Computed values

formula, space group, case, measured, method, average volume per atom [Å3/atom]
PtPd₂, No. 63, -, -, WC, 14.7
V2C, P-3m1, -, V2C (Pbcn): volume 10.99 Å³/atom (diffraction), MACE-MPA-0 (machine-learned potential), 10.9
HfZr2O6, C2, -1.2% uniaxial strain along [100], -, GGA-PBEsol, 24.8
lead(II) titanate (PbTiO₃), No. 160, -, "PbTiO3 (P4mm): volume 12.66 Å³/atom (90 K, diffraction)", r²SCAN+rVV10, 12.3